Calculated properties

As measured, NiFeO(PO4) (Pnma) has a volume of 10.75 Å³/atom (diffraction). We ran HSE06 on NiFeO(PO4) (space group No. 15) and found that its V/N is 11 A^3/atom. We ran r2SCAN on Na2Pd3Pb4 (space group No. 191) and found that its V/N is 25 A^3/atom.